Calculated properties

β-TaNO / PBEsol / lattice constant a 4.958 Å / lattice constant b 5.028 Å / lattice constant c 5.178 Å; vs lab value: a = 4.967, b = 5.035, c = 5.183 Å (baddeleyite (monoclinic), 300 K, powder XRD, on the paper's own axes)
trigonal Zn3SSeTe (P3m1, trigonal), phosphorus substitutional on selenium, 1 out of 4 / PBE / lattice constant a 4.053 Å / lattice constant c 10.13 Å / mean distance from the doped site to its 4 nearest neighbours 2.312 Å / change in volume per atom -1.289 %
orthorhombic ScNbAl2Sb2 (F222, orthorhombic) / PBEsol / lattice constant a 5.331 Å / lattice constant b 9.167 Å / lattice constant c 9.477 Å / density 6.244 g/cm³ / mean distance to the nearest neighbour 2.818 Å / mean distance from Nb to its 14 nearest neighbours 3.140 Å
SnSi2 (Cm), P substituting for Si (site 6 of 8), 4.17% P / r2SCAN / lattice constant a 13.62 Å / lattice constant b 4.109 Å / lattice constant c 11.58 Å / mean distance from the doped site to its 4 nearest neighbours 2.462 Å / change in volume per atom -0.225 %
orthorhombic TiNbN2 (Pmm2, orthorhombic), carbon substitutional on nitrogen (next to 4 Nb and 2 Ti), 25% C substitution / PBE / lattice constant a 2.792 Å / lattice constant b 2.963 Å / lattice constant c 5.124 Å / mean distance from the doped site to its 6 nearest neighbours 2.216 Å / change in volume per atom 1.956 %
trigonal InGaAl2P4 (P3m1, trigonal), silicon substitutional on phosphorus (next to 4 Al), 6.25% Si substitution / PBEsol / lattice constant a 3.921 Å / lattice constant c 13.03 Å / mean distance from the doped site to its 4 nearest neighbours 2.424 Å / change in volume per atom 0.694 %
monoclinic Pd4GeSi (C2/m, monoclinic) / PBEsol / lattice constant a 7.184 Å / lattice constant b 3.930 Å / lattice constant c 7.213 Å / density 9.325 g/cm³ / mean distance to the nearest neighbour 2.447 Å / β of the conventional cell 113.0 °
orthorhombic cesium monoxide (Cs2O) (Pnnm, orthorhombic), hydrogen substitutional on oxygen, 1 out of 8 / PBEsol / lattice constant a 7.091 Å / lattice constant b 6.994 Å / lattice constant c 4.213 Å / mean distance from the doped site to its 4 nearest neighbours 2.949 Å / change in volume per atom 10.33 %